Simulation summary

cubic RbAu2 in #227 was studied in r²SCAN, where its planar-surface αs equals 40 %, its localised surface plasmon Q factor (−ε1/ε2) for 633 nm light equals 0.69, its R(633 nm) equals 55 %, its daylight transmittance at a film thickness of 10 nm equals 56 %, its difference in reflectivity between polarization directions at a wavelength of 633 nm equals 0 points and its intermediate principal plasma energy normalized to the largest equals 1. orthorhombic Ba3SiO in #62 was studied in HSE06, where its calculated minimum direct energy gap equals 0.70 eV, its ρ_calc equals 4.92 g/cm³ and its decomposition energy ΔEd (compound minus competing phases) equals -3 meV atom⁻¹. Within r²SCAN+U, rhombohedral NiInO3 in #146 is found to have a total magnetic moment per atom of 0.20 μB/atom. triclinic Cr2SeS2 in #2 was studied in r²SCAN, where its E_form equals -0.97 eV per atom. Within r²SCAN+rVV10, triclinic CsBrCl4 in #2 is found to have a calculated Kane energy at the minimum direct band gap of 0.14 eV. Within r²SCAN+rVV10, tetragonal BiOBr in P4/nmm is found to have an effective mass of electrons of 0.36 m0. Within HSE06, tetragonal TlFeO2 in #122 is found to have a calculated minimum direct energy gap of 3.30 eV. α-Cs3Sb2Cl9 in #164 was studied in HSE06, where its calculated bandgap energy equals 2.90 eV. As measured, it has an optical gap of 2.96 eV (powder, absorption edge). Within DD-RSH-CAM with spin-orbit coupling, Ba2Sr2Ti3GeO12 in Pn-3m is found to have a calculated bandgap energy of 4.72 eV. Within Boltzmann equation in PET-OMAD, on a structure that the potential relaxed and DFT didn't, trigonal HfSeS in #164 (temperature: 300) is found to have a mean LTC at 300 K (phonon Boltzmann equation, machine-learned force field) of 6.65 W/(m K), a lattice thermal conductivity along the most conductive direction at 300 K from the Boltzmann transport equation with a machine-learned potential of 9.70 W/(m K), a lattice thermal conductivity along the least conductive direction at 300 K (BTE, machine-learned potential) of 0.53 W/(m K), an anisotropy factor κ_lat(max)/κ_lat(min) at T = 300 K from the BTE with MLIP force constants of 18.25, an average isotopically pure lattice thermal conductivity at 300 K (BTE, machine-learning potential) of 6.70 W/(m K) and an avg. phonon linewidth/frequency (300 K, BTE, ML potential) of 2.9 %. Hf3Ru2RhSn3 in P-62m (element: Sn) was studied in PBEsol, harmonic, where its lowest non-acoustic phonon frequency at Γ using the PBEsol functional (negative values denote imaginary modes) equals 80 1/cm, its highest Γ-point phonon frequency without LO-TO splitting (PBEsol) equals 221 1/cm, its lowest phonon frequency at cell-doubling q-points (PBEsol, negative if imaginary) equals -48 1/cm, its most negative phonon frequency (PBEsol, 0 if no imaginary modes) equals -48 1/cm and its PBEsol highest phonon frequency ω_max equals 234 1/cm. Within HSE06, trigonal Bi2Br3Cl3 in #149 is found to have a calculated bandgap energy of 3.45 eV. LiZnSb in F-43m was studied in r²SCAN, where its ρ_calc equals 5.05 g/cm³, its decomposition energy ΔEd (compound minus competing phases) equals 6 meV atom⁻¹ and its E_coh equals 2.31 eV per atom. In the lab, LiZnSb (GaGeLi type, P63mc) shows a density of 5.222 g/cm³. monoclinic Mn3Cl8 in #3 was studied in HSE06, where its calculated minimum direct energy gap equals 1.78 eV. Within rev-vdW-DF2, orthorhombic NH4In2I3 in #38 is found to have an E_form of -0.43 eV per atom. monoclinic K3Pd4Bi4 in #6 was studied in r²SCAN+rVV10, where its E_form equals -0.32 eV per atom. BaBiI in P4/nmm was studied in r²SCAN, where its energy width ΔE of the transparent range above the lowest plasmon resonance equals 0.11 eV, its energy width of the hyperbolic regime equals 1.92 eV, its CIELAB chroma equals 41, its CIE L* equals 66, its CIE a* equals 32 and its CIELAB yellow-blue coordinate b* equals 25. Within HSE06, on the structure from r²SCAN, of the electrons alone, at long wavelengths, monoclinic Ca2V2O7 in #12 is found to have a HSE06 refractive index of 1.816 and an optical birefringence from the HSE06 hybrid functional of 0.061. tetragonal Cs3PdH3 in #123 was studied in r²SCAN, where its ω_max(Γ) without LO-TO splitting equals 1782 1/cm, its strongest Raman mode frequency equals 264 1/cm, its scattering efficiency S of the strongest band at Raman shifts above 50 cm⁻¹ equals 1006.1 10⁻⁹ per cm and steradian, its total Raman efficiency S_tot for shifts above 50 cm⁻¹ without LO lines equals 1127.6 10⁻⁹ per cm and steradian and its integrated intensity of the strongest Raman peak relative to the total above 50 cm⁻¹ (LO modes excluded) equals 89 %. Within r²SCAN, from the optical spectrum, rhombohedral Ca3La2Zn5Se4 in #166 (wavelength: 633, thickness: 10) is found to have a plasma frequency of the conduction electrons of 1.90 eV. Within r²SCAN, monoclinic Sr5Mg6Hg4P10 in #12 is found to have a volume per atom of 23.5 A^3/atom. Within r²SCAN, cubic RbCaI3 in #221 is found to have a volume per atom of 46.6 A^3/atom. monoclinic NaBiSe2 in #15 was studied in r²SCAN, where its ρ_calc equals 5.92 g/cm³, its decomposition energy ΔEd (compound minus competing phases) equals 29 meV atom⁻¹ and its E_coh equals 2.93 eV per atom. Experimentally, NaBiSe2 (NaCl type, disordered cations, Fm-3m) has a density of 6.4 g/cm³ (powder, pycnometer). orthorhombic NbMo5 in #65 was studied in r²SCAN, where its ρ_calc equals 9.91 g/cm³, its decomposition energy ΔEd (compound minus competing phases) equals 27 meV atom⁻¹, its E_coh equals 5.80 eV per atom and its density of states at the Fermi level equals 0.50 per eV per atom. PbHfO3 in Amm2 was studied in LDA, where its volume per atom equals 13.8 A^3/atom. Experiment gives PbHfO3 (Pbam) a volume of 14.12 Å³/atom (diffraction). Within self-consistent phonons (a learned potential corrected by r²SCAN, on DFT's structure as the potential relaxed it when warm), orthorhombic BaCd2 in #74 (temperature: 100) is found to have a SCPH lowest static phonon frequency of the superlattice at 100 K with an interatomic potential corrected to the r2SCAN level of 18 1/cm, a static frequency of the softest cell-doubling mode at 100 K (SCPH, r2SCAN-corrected potential) of 27 1/cm, a static SCPH frequency of the lowest zone-center optical mode at 100 K using an r2SCAN-corrected MLIP of 48 1/cm, a SCPH anharmonicity parameter σ at T = 100 K with an interatomic potential corrected to the r2SCAN level of 0.20, a V(100 K) from SCPH with an ML potential corrected to r²SCAN of 32.10 A^3/atom and a SCPH phonon free energy at 100 K using a machine-learned potential corrected to r2SCAN of 0.6 meV atom⁻¹. orthorhombic Na2H(OH) in #59 was studied in r²SCAN+rVV10, where its total magnetic moment per atom equals 0.00 μB/atom. K2PbH2S3 in P1 was studied in r²SCAN+rVV10, where its E_form equals -0.82 eV per atom. hexagonal Hf6FeBi2 in #189 was studied in r²SCAN, where its degree of current spin polarization (negative when minority-spin dominated) equals 34 %, its minimum plasma frequency over all directions equals 1.66 eV, its largest principal plasma frequency equals 4.40 eV, its resistivity–MFP product equals 21.1 10⁻¹⁶ Ω m², its ρ0λ along the optimal transport axis equals 9.5 10⁻¹⁶ Ω m² and its ρ0λ along the worst transport axis equals 54.5 10⁻¹⁶ Ω m². Within HSE06, orthorhombic SrMgSi in #62 is found to have a calculated bandgap energy of 0.35 eV. Within r²SCAN, orthorhombic TiNbB4 in #47 is found to have a total magnetic moment per atom of 0.00 μB/atom. K2NiF4-type K2MgF4 was studied in r²SCAN, where its volume per atom equals 14.8 A^3/atom.